DFT results

Calculations on ordered Ga0.25Al0.75P0.5As0.5 in Pm (+2.4% uniaxial deformation along [001], cell otherwise fixed) with DFT-PBEsol yield a harmonic mean of the directional hole effective masses of 0.244 m_0, a strain energy E_s of 5.364 meV per atom and a longitudinal stress in uniaxial tension (+) or compression (−) of 3.339 GPa.

With DFT-PBE, we obtain for W2SeTe3 in Imm2 a harmonic mean of the directional hole effective masses of 0.535 m_0.

Calculations on GaPSe4 in I-4 (under biaxial strain of -3.6% in the (001) plane) with revPBE+D3(BJ) (remark: doubtful: it relaxed to a cell whose proportions differ from the given one's by over 8%) yield a harmonic mean of the directional hole effective masses of 0.588 m_0, a strain energy E_s of 5.495 meV per atom and an average in-plane stress (σ_xx + σ_yy)/2 (tensile > 0) of -1.133 GPa.

Calculations on BaPbZr2O6 (barium lead zirconium oxide) in Amm2 with DFT-PBEsol (remark: doubtful) yield a harmonic mean of the directional hole effective masses of 1.592 m_0.

With r2SCAN+D3(BJ), we obtain for LiAsO2 in P3m1 a harmonic mean of the directional hole effective masses of 0.497 m_0.

With DFT-PBEsol, we obtain for ordered AlP0.25Sb0.5As0.25 in Pm a harmonic mean of the directional hole effective masses of 0.320 m_0, a modulus of rigidity (Hill average) of 34.57 GPa, a Young's modulus E in the Hill approximation of 87.95 GPa, a Poisson's ratio ν_H in the Hill approximation of 0.272 and a hardness (Vickers, empirical estimate) of 5.220 GPa.

Calculations on ordered Zr0.5Hf0.25Ti0.25O2 in P1 (under biaxial strain of +0.5% in the (100) plane) with DFT (LDA) yield a harmonic mean of the directional hole effective masses of 2.752 m_0, a strain energy E_s of 0.585 meV per atom and an average in-plane stress (σ_xx + σ_yy)/2 (tensile > 0) of 1.994 GPa.

With DFT-PBE, we obtain for NaCrS2 (sodium chromium sulfide) in C2/m a harmonic mean of the directional hole effective masses of 1.946 m_0 and a maximum local spin moment of 2.804 Bohr magnetons. When NaCrS2 (O3-type layered, rhombohedral, R-3m) is measured, the ordered moment is 3 μB (for Cr, quoted experimental value).

Calculations on GaAlBN3 in P3m1 with rSCAN yield a harmonic mean of the directional hole effective masses of 0.654 m_0.

With WC, we obtain for TlGa2P3 (thallium gallium phosphide) in I-4m2 (remark: doubtful: the gap is so narrow that the bands may be inverted) a harmonic mean of the directional hole effective masses of 0.055 m_0.

With DFT-PBEsol, we obtain for ScLuAl2O6 (scandium lutetium aluminum oxide) in Pmma (P = 4 GPa) a harmonic mean of the directional hole effective masses of 1.207 m_0.

Calculations on InS in C2/m (-1% biaxial strain in the (001) plane) with r2SCAN+rVV10 yield a harmonic mean of the directional hole effective masses of 0.390 m_0, a strain energy E_s of 1.127 meV per atom and an average in-plane stress (σ_xx + σ_yy)/2 (tensile > 0) of -0.754 GPa.

Calculations on Sr3V2O8 (strontium vanadium oxide) in R-3m with WC (remark: doubtful) yield a harmonic mean of the directional hole effective masses of 1.991 m_0.

With DFT-r2SCAN, we obtain for ordered Cd0.5Zn0.5SnO2 in Pmm2 (remark: doubtful) a harmonic mean of the directional hole effective masses of 1.397 m_0.

Calculations on B4N3P in Cm (under biaxial strain of -1.5% in the (001) plane) with optB88-vdW yield a harmonic mean of the directional hole effective masses of 0.345 m_0.

With DFT-r2SCAN, we obtain for ordered SrHf0.5Ti0.5O3 in Pmm2 (under biaxial strain of -1.5% in the (001) plane) (remark: doubtful) a harmonic mean of the directional hole effective masses of 1.301 m_0.

Calculations on SnGe2O6 in C2 ((010) in-plane biaxial strain of +2%, no out-of-plane cell relaxation) with TPSS (remark: doubtful) yield a harmonic mean of the directional hole effective masses of 5.477 m_0.

With DFT (LDA), we obtain for ordered LaGa0.5Al0.5O3 in C2/m (under biaxial strain of -1% in the (001) plane) (remark: doubtful) a harmonic mean of the directional hole effective masses of 1.198 m_0.

Calculations on ordered Sn0.2Si0.8C in I-4m2 with DFT (LDA) (remark: doubtful) yield a harmonic mean of the directional hole effective masses of 0.531 m_0.

With rev-vdW-DF2, we obtain for 1T-HfSe2 in P-3m1 (+1.5% biaxial strain in the (0001) plane) a harmonic mean of the directional hole effective masses of 0.479 m_0, a strain energy E_s of 4.845 meV per atom and an average in-plane stress (σ_xx + σ_yy)/2 (tensile > 0) of 1.997 GPa.

With BLYP+D3(BJ), we obtain for moschelite (HgI) (+1.5% uniaxial deformation along [100], cell otherwise fixed) a harmonic mean of the directional hole effective masses of 0.368 m_0, a strain energy E_s of 0.951 meV per atom and a longitudinal stress in uniaxial tension (+) or compression (−) of 0.636 GPa.

With PBE+D3(BJ), we obtain for ordered SnS0.5Se1.5 in P-3m1 (under biaxial strain of -1.5% in the (0001) plane) (remark: doubtful) a harmonic mean of the directional hole effective masses of 0.513 m_0.

Calculations on Zn5S3SeTe in Imm2 with WC (remark: doubtful) yield a harmonic mean of the directional hole effective masses of 0.478 m_0.

Calculations on 2H-MoTe2 (under biaxial strain of +1.5% in the (0001) plane) with optB88-vdW yield a harmonic mean of the directional hole effective masses of 1.190 m_0, a strain energy E_s of 5.809 meV per atom and an average in-plane stress (σ_xx + σ_yy)/2 (tensile > 0) of 2.085 GPa.

Calculations on ordered Cd0.5Zn0.5MnTe2 in R3m (+1.6% uniaxial deformation along [11-20], cell otherwise fixed) with PW91 yield a harmonic mean of the directional hole effective masses of 0.203 m_0 and a maximum local spin moment of 4.723 Bohr magnetons.

Calculations on GeSiO4 in C2 (-3.6% biaxial strain in the (001) plane) with vdW-DF-cx (remark: doubtful) yield a harmonic mean of the directional hole effective masses of 3.443 m_0.

With DFT (LDA), we obtain for wurtzite ZnSe in P6_3mc (under biaxial strain of +0.75% in the (0001) plane) a harmonic mean of the directional hole effective masses of 0.240 m_0. As measured, unstrained ZnSe (phase not stated) has a hole mass of 0.6 m_e (300 K, zincblende and wurtzite not distinguished).

Calculations on CrMo3O12 in Pm with LDA+U yield a harmonic mean of the directional hole effective masses of 1.614 m_0.

With LAK, we obtain for LiAlSe2 (lithium aluminum selenide) in R3m a harmonic mean of the directional hole effective masses of 0.804 m_0.

With DFT-PBEsol, we obtain for LiAlHf2O6 in Pmm2 (remark: doubtful: two programs disagree under PBEsol) a harmonic mean of the directional hole effective masses of 1.807 m_0.

With DFT-PBEsol, we obtain for ordered ThNBr0.5Cl0.5 in P2_1/m (under biaxial strain of +3% in the (001) plane) (remark: doubtful) a harmonic mean of the directional hole effective masses of 1.107 m_0.

With rVV10, we obtain for InSbSe3 in R3m (-1.5% biaxial strain in the (0001) plane) a harmonic mean of the directional hole effective masses of 0.374 m_0, a strain energy E_s of 3.419 meV per atom and an average in-plane stress (σ_xx + σ_yy)/2 (tensile > 0) of -1.360 GPa.